When antifluorite Na₂Te (-0.8% strain applied along the [110] axis) is calculated with PET-OMat-S (machine-learned potential), the volume is 32.8 Å³ per atom. As measured, unstrained Na2Te (Fm-3m) has a volume of 32.60 Å³/atom (diffraction).
We ran DFT (PBE) on Cs₂PdC₂ in P3̄m1, #164 and found that its volume is 30.2 Å³ per atom. As measured, it has a volume of 29.02 Å³/atom (diffraction).